Simulation summary

Calculations on TiW4 (space group C2/m) with MACE-MPA-0 (machine-learned potential) yield a cell volume per atom of 16 Å^3/atom.
Calculations on AgP2VSe6 (space group C2, monoclinic) with PBE+D3(BJ) yield a cell volume per atom of 22 Å^3/atom. Experiment gives it a volume of 23.35 Å³/atom (diffraction).
With EAM (force field), we obtain for Fe (space group Fm-3m, cubic) a cell volume per atom of 12 Å^3/atom. In the lab, Fe (Im-3m) shows a volume of 11.76 Å³/atom (298 K, diffraction).
With PET-OMat-S (machine-learned potential), we obtain for EuGe2-type CaSi2 a cell volume per atom of 21 Å^3/atom. When it is measured, the volume is 22.25 Å³/atom (diffraction).